compound & symmetry & system & theory & average volume per atom [Å³/atom] & experimental value \\
\hline
Na4SeS & P4/mmm & - & PET-MAD-S 1.6+D3(BJ) (machine-learned potential) & 24 & - \\
Nb$_{6}$Mo$_{4}$CoRu & I4/mmm, #139 & - & HISS & 16 & - \\
ZrRhNiCu & Pmmm, #47 & - & PET-OMAD-S (machine-learned potential) & 14 & - \\
Y$_{4}$AgGa & P4/mmm, #123 & - & MACE-MPA-0 (machine-learned potential) & 27 & - \\
ScHf$_{2}$N$_{3}$ & P$\bar{3}$m1, #164 & - & AM05 & 11 & - \\
AuPt & P$\bar{6}$m2, #187 & - & rev-vdW-DF2 & 20 & - \\
HfNbRuZn & I4/mmm, #139 & - & DFT (PBEsol) & 16 & - \\
Cs$_{2}$Ni$_{2}$CoS$_{4}$ & Fmmm, #69 & - & N12 & 24 & - \\
LiIrS$_{2}$ & R$\bar{3}$m, #166 & - & PET-MAD-S 1.6 (machine-learned potential) & 16 & - \\
Li$_{2}$InGaO$_{4}$ & I$\bar{4}$, #82 & at 6 GPa & DFT (PBEsol) & 11 & - \\
aluminum nitride (AlN) & - & -0.8% biaxial strain in the (11-20) plane & MEAM (force field) & 10 & unstrained AlN (P63mc): volume 10.43 Å³/atom (diffraction) \\
Zn$_{2}$SnGeAs$_{4}$ & I$\bar{4}$, #82 & - & DFT (PBEsol) & 24 & - \\
TaAu$_{5}$ & C2/m, #12 & at 9 GPa & HSE06 hybrid DFT & 17 & - \\
BaIrRhO$_{6}$ & P312, #149 & +0.5% uniaxial strain along [0001] & DFT-LDA & 14 & - \\
Cd$_{3}$HgZn$_{2}$Te$_{6}$ & P3m1, #156 & at 0.5 GPa & HISS+SOC & 32 & - \\
Nb4C2SeSTe2 & Cm, No. 8 & +1.5% biaxial strain parallel to (100) & HSE06+D3(BJ) & 17 & - \\